Calculated properties

DFT-PBEsol run on SnSiC2 in Pmm2, no. 25 finished: atomic volume = 14.5 Å³/atom
DFT-PBE run on CuPt-ordered In2PAs finished: atomic volume = 28.3 Å³/atom
PBE+D3(BJ) run on ZnHgSbI in P3m1, no. 156 finished: atomic volume = 33.3 Å³/atom
PET-OMat-S (machine-learned potential) run on Mn2Ba2Sb2O in P63/mmc, no. 194 (remark: not the ground state) finished: atomic volume = 29.1 Å³/atom [observed: volume = 27.50 Å³/atom (diffraction)]